Calculated properties

CaMnBi₂ (space group P4/nmm, no. 129) was studied in PW91 (remark: not the ground state), where its net spin moment equals 0.87 μB/atom. Hg₂SeTe (space group P4̄m2, no. 115) (at the lattice parameters of Cd₂SeTe) was studied in Stillinger-Weber (force field) (remark: without LO-TO splitting), where its maximum zone-center phonon frequency (no LO-TO splitting) equals 206 1/cm. Within r2SCAN, HfZrC₂ (space group R3̄m, no. 166) (remark: doubtful: it includes the strain energy of another functional's geometry) is found to have a ΔEf of -1.12 eV/atom. GaAlNP (space group Pmc2₁, no. 26) (under biaxial strain of +0.75% in the (001) plane) was studied in PBEsol (remark: doubtful: the gap is so narrow that the bands may be crossed or inverted), where its computed VBM–CBM gap equals 0.12 eV. GeSi₁₅ (space group Amm2, no. 38) was studied in PBEsol, where its cell volume per atom equals 20.3 Å^3/atom. Within r2SCAN, BaSnZr₂O₆ (space group Pmm2, no. 25) (under biaxial strain of -1% in the (001) plane) is found to have a distance from oxygen to the furthest atom in its first coordination sphere of 2.364 Å. Within LDA, Pd₅Ge₂Si₃ (space group C2/m, no. 12) is found to have an electronic density of states near the Fermi level (within about 0.2 eV) of 0.339 states/eV per atom. Within optB88-vdW, Se3Cl2 (space group P21/c) (remark: doubtful) is found to have a harmonic mean of the directional hole effective masses of 2.570 m_0. Within SCAN, ScSbSe₂Te (space group R3m, no. 160) (remark: doubtful) is found to have an electronic density of states near the Fermi level (within about 0.2 eV) of 0.091 states/eV per atom. Within LDA, ZrSi₅N₈ (space group I4̄, no. 82) (at the lattice parameters of GeSi₅N₈) is found to have a computed VBM–CBM gap of 3.28 eV. Mg₄H₇F (space group Amm2, no. 38) (-0.5% axial strain in the [010] direction) was studied in PBEsol, where its distance from hydrogen to the furthest atom in its first coordination sphere equals 1.964 Å and its avg. transverse strain εT equals 0.049 %. ZnO (space group F-43m) (+1.8% shear strain between [001] and [110]) was studied in r²SCANh, where its computed direct band gap equals 2.010 eV. As measured, unstrained ZnO (zinc blende, F-43m) has a band gap of 3.27 eV. C15 Laves phase TaV₂ was studied in r²SCAN+D3(BJ)+SOC, where its cell volume per atom equals 14.6 Å^3/atom. In the lab, it shows a volume of 15.29 Å³/atom (diffraction). WSnS4 (space group Pmma) (+0.5% uniaxial strain along [010]) was studied in PBE+D3(BJ), where its cell volume per atom equals 20.1 Å^3/atom. Within LDA, W₄SSe₇ (space group P3m1, no. 156) (-1% axial strain in the [112̄0] direction) is found to have a harmonic mean of the directional hole effective masses of 0.953 m_0. InGaN₂ (space group P3m1, no. 156) was studied in GW (G₀W₀@PBE), where its computed VBM–CBM gap equals 0.97 eV. Measurements on In0.5Ga0.5N (alloy, wurtzite, P63mc) find a band gap of 1.75 eV (film, 295 K, optical absorption). NaAsSe2 (space group R-3m) was studied in PET-OMat-S (machine-learned potential), where its isotropic shear modulus μ (Hill approximation) equals 23.54 GPa, its Hill-averaged Young's modulus equals 58.94 GPa, its single-crystal elastic constant C11 equals 83.41 GPa, its single-crystal elastic constant C12 equals 23.30 GPa, its single-crystal elastic constant C13 equals 22.77 GPa and its single-crystal elastic constant C33 equals 57.19 GPa. ZrTiSi₂ (space group P2₁/m, no. 11) (under biaxial strain of +3% in the (100) plane) was studied in PBEsol, where its electronic density of states near the Fermi level (within about 0.2 eV) equals 0.296 states/eV per atom, its E(ε) − E(0) equals 26.41 meV per atom and its mean in-plane normal stress in the tension-positive convention equals 8.348 GPa. Within PBE+SOC, rock-salt lanthanum arsenide (under biaxial strain of +1.5% in the (001) plane) (remark: doubtful) is found to have an electronic density of states near the Fermi level (within about 0.2 eV) of 0.088 states/eV per atom. Within PBE, Mg2CdZnS4 (space group Cm) is found to have an avg. NN distance at the S site (4 neighbors) of 2.467 Å. Within r2SCAN, HfTiO₄ (hafnium titanate) (space group P4̄m2, no. 115) (at the lattice parameters of HfSnO₄) is found to have a harmonic mean of the directional hole effective masses of 1.573 m_0. Within r2SCAN, L12 Pt3Zn (space group Pm-3m) is found to have a cell volume per atom of 14.8 Å^3/atom. In experiments on Pt3Zn (Pm-3m), the volume is 14.75 Å³/atom (diffraction). Within PBE+D3(BJ), Zr₂S₃Se (space group P3m1, no. 156) is found to have a cell volume per atom of 22.7 Å^3/atom. bcc Sn (space group Im-3m) was studied in optB88-vdW, where its electronic density of states near the Fermi level (within about 0.4 eV) equals 0.635 states/eV per atom.